Simulation summary

tetragonal MnAs2F12 (I-42d) / r2SCAN+U / F 2p orbital occupancy per atom 5.5 / fluorine 2p band centre (filled states only, valence band top at zero) -3.23 eV
hexagonal Cu2Ir3Sr (P6/mmm) / r2SCAN / average volume per atom 17 Å3/atom
La2Y2CBi2 (I4/mmm) / r2SCAN+rVV10 / average La Bader charge 1.37 e / average Y Bader charge 1.60 e / average C Bader charge -2.21 e / average Bi Bader charge -1.86 e
monoclinic Ga3Pd2Mg2 (C2/m) / r2SCAN / ε2^inter(3 eV) 11 / ε2^inter(5 eV) 5.5
tetragonal AuZr2HfN (P4/mmm) / r2SCAN / average QTAIM atomic volume of Hf 15.1 Å3 / average QTAIM atomic volume of Zr 14.6 Å3 / average QTAIM atomic volume of Au 30.7 Å3 / average QTAIM atomic volume of N 11.8 Å3
β-Cd3TeO6 / r2SCAN / elastic modulus c15 11.4 GPa
KPt3O6 (Cmmm) / r2SCAN / density of states at the Fermi level with spin-orbit coupling 0.24 per eV per atom / SOC-corrected cohesive energy 4.15 eV/atom
tetragonal Pd2RhSc (P4/mmm) / r2SCAN / ε2^inter(3 eV) 17 / ε2^inter(5 eV) 8.3
monoclinic PaTlRb2Br8 (P2/m) / r2SCAN+rVV10 / Pa 5f orbital occupancy per atom 1.6 / protactinium 5f band centre (filled states only, valence band top at zero) -2.64 eV / Br 4p orbital occupancy per atom 5.3 / bromine 4p band centre (filled states only, valence band top at zero) -2.43 eV
monoclinic Co2CuF9 (C2) / r2SCAN+U / electron DOS mass mde 3.8 m0 / Nc at 300 K 1.9e+20 cm⁻³ / energy separation to the next conduction band of the same spin 0.55 eV / hole mass 15 m0 / hole DOS effective mass 20 m0 / VB effective density of states at 300 K 2.2e+21 cm⁻³
tetragonal Sn4Pd (P4/nbm) / r2SCAN (remark: metallic, and in good metals electrons carry most of the heat) / ratio of bulk modulus to shear modulus 3.00 / longitudinal wave velocity 3.36 km s⁻¹ / transverse acoustic velocity 1.61 km s⁻¹ / average elastic wave velocity vm 1.81 km s⁻¹ / ΘD 186 K / amorphous limit of the lattice thermal conductivity 0.44 W/(m K); vs expt.: Sn4Pd (orthorhombic Ccca, Ccce): Debye temperature = 206 K (single crystal, calorimetric, low-temperature specific heat)
orthorhombic Ce2CmN3 (Immm) / r2SCAN / total moment μ_tot 0.00 μB per formula unit
monoclinic UCrOSe2 (C2/m) / r2SCAN / plasma frequency 1.31 eV / √⟨v_F²⟩ 1.30 ×10⁵ m/s / ρ0 × λ 48.4 ×10⁻¹⁶ Ω m² / lowest plasma frequency ωp 0.66 eV / maximum Drude plasma frequency 1.74 eV / ρλ product along the best axis 32.4 ×10⁻¹⁶ Ω m²
cubic PdCa3Sr (Pm-3m) / r2SCAN / L* (CIELAB colour) 85 / CIELAB red-green coordinate a* -5 / b* coordinate in CIELAB colour space 7 / colour coordinate C* (CIELAB) 9
V2WB6 (P6/mmm) / r2SCAN / average volume per atom 8 Å3/atom
orthorhombic Ga3Ca2Sr (Cmmm) / r2SCAN / ε2^inter(0.5 eV) 17 / ε2^inter(0.75 eV) 15 / ε2^inter(1 eV) 15 / ε2^inter(1.25 eV) 20 / ε2^inter(1.5 eV) 20 / ε2^inter(2 eV) 10
tetragonal Rh2DySi2 (I4/mmm) / r2SCAN / EFG Vzz (Rh) -1.46 ×10²¹ V/m² / η of the EFG at Rh 0.00 / EFG Vzz (Si) 0.73 ×10²¹ V/m² / η of the EFG at Si 0.00
CuNiF4 (P21/c) / r2SCAN+U / ratio of bulk modulus to shear modulus 2.90 / longitudinal wave velocity 5.83 km s⁻¹ / transverse acoustic velocity 2.83 km s⁻¹ / average elastic wave velocity vm 3.18 km s⁻¹ / ΘD 424 K / amorphous limit of the lattice thermal conductivity 1.3 W/(m K)
orthorhombic Rh6V5Ge (Immm) / r2SCAN / average V Bader charge 1.07 e / average Rh Bader charge -0.94 e / average Ge Bader charge 0.29 e
tetragonal Ga4Pt3MgCa2 (P-4m2) / r2SCAN / average QTAIM atomic volume of Ca 13.8 Å3 / average QTAIM atomic volume of Mg 6.4 Å3 / average QTAIM atomic volume of Pt 28.6 Å3 / average QTAIM atomic volume of Ga 18.1 Å3
tetragonal GaRuMg2Ba (P4/mmm) / r2SCAN / R(450 nm) 37 % / R(550 nm) 35 % / R(633 nm) 31 % / R(650 nm) 30 %
tetragonal Ir4Y2GeSi3 (P-4m2) / r2SCAN / Ge 4p orbital occupancy per atom 2.8 / centre of gravity of the occupied Ge 4p states with respect to the Fermi energy -4.34 eV / Si 3p orbital occupancy per atom 2.8 / centre of gravity of the occupied Si 3p states with respect to the Fermi energy -4.35 eV
monoclinic GaLiCsI3 (P21/m) / r2SCAN+rVV10 / heat of formation -1.1 eV/atom
Rb2AgCuCl4 (Fddd) / r2SCAN+rVV10 / EFG Vzz (Cu) 1.85 ×10²¹ V/m² / η of the EFG at Cu 0.34 / magnitude of e²qQ/h at the Cu site 9.86 MHz / highest Cu NQR frequency 5.02 MHz / EFG Vzz (Cl) 6.99 ×10²¹ V/m² / η of the EFG at Cl 0.89
LiFePO4 (Pnma) / r2SCAN+U / Fe 3d orbital occupancy per atom 6.2 / iron 3d band centre (filled states only, valence band top at zero) -3.21 eV / P 3p orbital occupancy per atom 1.1 / phosphorus 3p band centre (filled states only, valence band top at zero) -6.48 eV / O 2p orbital occupancy per atom 5.1 / oxygen 2p band centre (filled states only, valence band top at zero) -4.25 eV
Ca2MgPt2Sn3 (Cm) / r2SCAN / plasma frequency 3.81 eV / √⟨v_F²⟩ 5.73 ×10⁵ m/s / ρ0 × λ 21.7 ×10⁻¹⁶ Ω m² / lowest plasma frequency ωp 3.31 eV / maximum Drude plasma frequency 4.57 eV / ρλ product along the best axis 15.6 ×10⁻¹⁶ Ω m²
Cs3Sn2I9 (P-3m1) / r2SCAN+rVV10 / ε2^inter(3 eV) 1.6 / ε2^inter(5 eV) 3.5
tetragonal Cu3YBa2O6 (P4/mmm) / r2SCAN / electron DOS mass mde 2.3 m0 / Nc at 300 K 8.9e+19 cm⁻³ / energy separation to the next conduction band of the same spin 0.00 eV / hole mass 3.2 m0 / hole DOS effective mass 9.4 m0 / VB effective density of states at 300 K 7.3e+20 cm⁻³
monoclinic Al2Ba3Te6 (C2/c) / r2SCAN+rVV10 / K0 26 GPa
monoclinic C7H14AgF3O3S4Si (P21) / r2SCAN+rVV10 / K0 11 GPa
tetragonal CrNbTa2 (P4/mmm) / r2SCAN / average Ta Bader charge 0.11 e / average Nb Bader charge 0.06 e / average Cr Bader charge -0.28 e
monoclinic NaPbO5As (C2/c) / HSE06 / calculated min. direct gap 2.90 eV / calculated band gap with SOC 2.82 eV / calculated smallest same-k valence-to-conduction gap with SOC 2.92 eV